Simulation summary

With HSE12s+SOC, we obtain for orthorhombic IrCuAl2 (Cmme) (at 1.5 GPa) a near-Fermi-level density of states (DOS, window half-width ≈ 0.2 eV) of 0.051 states/eV per atom.
With HSE06, we obtain for tetragonal CaSc2Te4 (I422) a calculated smallest valence-to-conduction band gap at the same k-point of 1.550 eV.
With PBEsol, we obtain for trigonal Zr3Co2NiSi3 (P3m1) a formation energy from the elements of -0.50 eV per atom.
Calculations on cubic LaPd4Ag (F-43m) with r2SCAN yield a near-Fermi-level density of states (DOS, window half-width ≈ 0.2 eV) of 0.778 states/eV per atom, a shear modulus (VRH average) of 41.55 GPa, a VRH-averaged elastic modulus E of 112.4 GPa, a C11 of 172.4 GPa, a C12 of 104.2 GPa and a C44 of 47.38 GPa.
With HISS, we obtain for monoclinic Cd3Be2STe4 (Cm) (+3% shear strain between [010] and [100]) a calculated smallest valence-to-conduction band gap at the same k-point of 2.327 eV and a hole eff. mass (directional harmonic avg.) of 0.336 m0.
Measurements on TiC (Fm-3m) at ambient pressure find a volume of 10.13 Å³/atom (diffraction). Calculations on hexagonal TiC (P63/mmc) (at 6 GPa) with PET-OMAD-S (machine-learned potential) yield a volume per atom of 10.3 A^3/atom.
As measured, V2O5 (Pmmn) has a = 11.51, c = 4.37 Å (single crystal, on the paper's own axes). Calculations on α-V2O5 with r2SCAN+D3(BJ) (remark: doubtful) yield a c-axis lattice parameter of 4.272 Å.
With PBEsol+D3(BJ), we obtain for triclinic AuGaCl4 (P-1) (remark: doubtful) a hole eff. mass (directional harmonic avg.) of 4.043 m0.
When C4H2N4S4 (C2/c) is measured, the volume is 15.05 Å³/atom (291 K, diffraction). With r2SCAN+D3(BJ), we obtain for monoclinic C4H2N4S4 (C2/c) a volume per atom of 14.3 A^3/atom.
With rMS-RPBEl, we obtain for L12 TiPd3 (-2.4% uniaxial strain along [111]) a near-Fermi-level density of states (DOS, window half-width ≈ 0.2 eV) of 0.402 states/eV per atom, an average vF of 2.496 10⁵ m/s, an elastic strain energy of 8.521 meV/atom and a uniaxial stress (tension positive) of -7.733 GPa.
With HSE06, we obtain for CsRbHgTe (P-43m) a density of 5.161 g/cm3, a mean nearest-neighbor separation of 3.767 Å and a length of lattice vector a of 8.893 Å.
With BEEF-vdW, we obtain for monoclinic Ta9Nb2 (C2/m) a near-Fermi-level density of states (DOS, window half-width ≈ 0.4 eV) of 1.361 states/eV per atom.
With PBEsol, we obtain for cubic TiOsFeAl (F-43m) (+3.6% biaxial strain in the (001) plane) an orbital moment m_orb of the most strongly magnetic element of 0.076 Bohr magnetons, an elastic strain energy of 34.43 meV/atom and a mean in-plane stress σ∥ (positive = tensile) of 11.67 GPa.
With r2SCAN, we obtain for rutile-type CuF2 (P42/mnm) a near-Fermi-level density of states (DOS, window half-width ≈ 0.2 eV) of 0.876 states/eV per atom.
Calculations on tetragonal BaAuCdGe2 (I-4m2) with r2SCAN yield a near-Fermi-level density of states (DOS, window half-width ≈ 0.2 eV) of 0.266 states/eV per atom.
Calculations on cubic Rb3FeH6 (Fm-3m) with PBEsol yield a length of lattice vector a of 8.500 Å, a density of 3.443 g/cm3 and a mean nearest-neighbor separation of 1.994 Å.
Calculations on tetragonal CaC4O4 (I41/amd) with PBEsol yield a volume per atom of 13.5 A^3/atom.
Calculations on trigonal Mg6Ni2Ag (P-3m1) (on the lattice of Mg6Ir2Ag) with MACE-MPA-0 (machine-learned potential) yield a shear modulus (VRH average) of 20.18 GPa, a VRH-averaged elastic modulus E of 54.68 GPa, a C11 of 103.5 GPa, a C12 of 54.85 GPa, a C13 of 34.33 GPa and a C33 of 111.5 GPa.
Calculations on CaOF (C2/m) (+2.4% biaxial strain in the (001) plane) with PBEsol+D3(BJ)-ATM yield an electron effective mass m* of 1.31 m0.
With PBEsol, we obtain for orthorhombic BeHgPbSe4 (Ama2) a volume per atom of 25.7 A^3/atom.
Calculations on tetragonal Ge3SnHf2O9 (P4/mmm) (at 1.5 GPa) with r2SCAN yield a length of lattice vector a of 4.046 Å, a c-axis lattice parameter of 12.07 Å, a density of 7.041 g/cm3, a mean nearest-neighbor separation of 2.177 Å and a mean bond length between the Ge site and its 12 nearest neighbours of 2.855 Å.
In the lab, Li2O2 (hexagonal, P63/mmc) shows a formation enthalpy of -636 kJ/mol. With PBEsol+D3(BJ), we obtain for cubic LiO (Fm-3m) (remark: doubtful: it includes the strain energy of another functional's geometry) a formation energy from the elements of -0.98 eV per atom.
With MACE-MPA-0 (machine-learned potential), we obtain for tetragonal Sc5RhPd4 (P4/mmm) a formation energy from the elements of -0.93 eV per atom.
Experiment gives C2H18CdN2O12S2 (P-1) at ambient pressure a volume of 9.09 Å³/atom (293 K, diffraction). With r2SCAN+D3(BJ), we obtain for triclinic C2H18CdN2O12S2 (P-1) (at 1.5 GPa) a volume per atom of 8.2 A^3/atom.
Calculations on rhombohedral Co5PdNi2 (R3m) (at 10 GPa) with EAM (force field) yield a volume per atom of 11.1 A^3/atom.
Calculations on MgBe3S3Se (Pmm2) (on the lattice of CdBe3S3Se) with r2SCAN yield a shear modulus (VRH average) of 44.36 GPa, a VRH-averaged elastic modulus E of 110.7 GPa, a Voigt-Reuss-Hill Poisson ratio ν_VRH of 0.248, a polycrystalline longitudinal sound velocity of 7.022 km s⁻¹ and a shear sound speed (polycrystalline) of 4.067 km s⁻¹.
With HSE06, we obtain for rhombohedral Mg7S5Se2 (R-3m) (-1.6% biaxial strain in the (0001) plane) a strain perpendicular to the (0001) plane of 0.861 %.
Calculations on monoclinic Ag4In3Sn3 (P2/c) with PBEsol yield a formation energy from the elements of 0.03 eV per atom.
In the lab, C2H6Zn (P21/c) at ambient pressure shows a volume of 10.61 Å³/atom (150 K, diffraction). With rVV10, we obtain for monoclinic C2H6Zn (P21/c) (at 3 GPa) a volume per atom of 8.0 A^3/atom.
With vdW-DF-cx, we obtain for cubic Li2PbSi (F-43m) a formation energy from the elements of 0.00 eV per atom.
Calculations on rhombohedral IrCu5 (R32) (-1.5% biaxial strain in the (10-10) plane) with PET-MAD-S 1.6 (machine-learned potential) yield an elastic strain energy of 4.840 meV/atom and a mean in-plane stress σ∥ (positive = tensile) of -4.261 GPa.
As measured, unstrained ZnS (8-layer polytype, P63mc) has a volume of 19.71 Å³/atom (diffraction). With PBEsol, we obtain for 6H-ZnS (+2% biaxial strain in the (10-10) plane) a volume per atom of 19.6 A^3/atom.